Simulation summary

In the lab, PbBi2Te4 (R-3m) shows a band gap of 0.23 eV (an indirect gap, at 17 K, by angle-resolved photoemission, on a single crystal). When PbBi2Te4 (lead bismuth telluride) (R-3m) is calculated with HSE06+D3, the computed band gap is 0.88 eV.

When PtInSb (platinum indium antimonide) (F-43m) is calculated with r2SCAN+rVV10, the volume is 22.4 Å³ per atom.

Experiment gives LiNbO3 (hexagonal, R3c) a formation enthalpy of -1365.2 kJ/mol, or -2.8299 eV/atom (298 K). We ran HSE06 on LiNbO3 (lithium niobium oxide) (Pnma) and found that its formation energy is -2.62 eV per atom.

When Cs2ErAlO4 (I-4) is calculated with PBE0, the volume is 20.0 Å³ per atom.

When ordered GeTe0.5Se0.5 (R-3m) is calculated with HSE06, the volume is 24.2 Å³ per atom.

We ran r2SCAN+U on MnTiSiO5 (P-1) and found that its formation energy is -2.92 eV per atom.

We ran r²SCAN on intermetallic Na8CaPd (Cmcm) and found that its mean ε2 of the transitions between bands from 800 to 2500 nm is 7.5, its mean absorption of a small sphere in water from 700 to 1350 nm is 2.8 μm² per μm³ and its mean absorption of a small sphere in water from 400 to 700 nm is 115.5 μm² per μm³.

When ScNb4C4H (I4/m) is calculated with isotropic Eliashberg theory in PBEsol, the superconducting temperature by isotropic Eliashberg theory is 7.3 K.

When SrPtIr2O6 (strontium platinum iridium oxide) (Cmmm) is calculated with r²SCAN, the volume is 12.2 Å³ per atom.

When Sb2O(SeO3)2 (Imm2) is calculated with the Bethe-Salpeter equation (on r2SCAN's bands), the binding energy of the lowest singlet exciton by the Bethe-Salpeter equation is 0.972 eV, the height of the first bright exciton above the lowest singlet is 0.000 meV, the separation of the lowest singlet from the first that isn't dark is 0.000 meV, the total oscillator strength of the first bright exciton is 2.21 per nm³, the best-polarised oscillator strength of the first bright exciton is 6.6 per nm³ and the height of the lowest singlet exciton above the lowest triplet is 877.6 meV.

When Ti2O3F2 (Immm) is calculated with PBE0, the net magnetic moment is 0.00 μB per atom.

We ran r2SCAN+rVV10 on Ca2In4As3P (P3m1) and found that its volume is 26.0 Å³ per atom.

When ZnB2Se4 (I-4) is calculated with Meep, on r2SCAN+rVV10 with the gap of HSE06, the efficiency of a flat lens's zone at 532 nm is 79 %.

When NbVO4 (I41md) is calculated with r2SCAN+U with independent particles and r2SCAN+U's gap, where absorption reaches 1 per μm (remark: by direct transitions alone, 0.07 eV above the indirect gap), the photon energy at which absorption reaches 1 per μm is 1.18 eV.

We ran r²SCAN on SiB2S3 (R-3) and found that its net magnetic moment is 0.00 μB per atom.

We ran r²SCAN on intermetallic Li5Cu2Al2 (P-3m1) and found that its net magnetic moment is 0.00 μB per atom.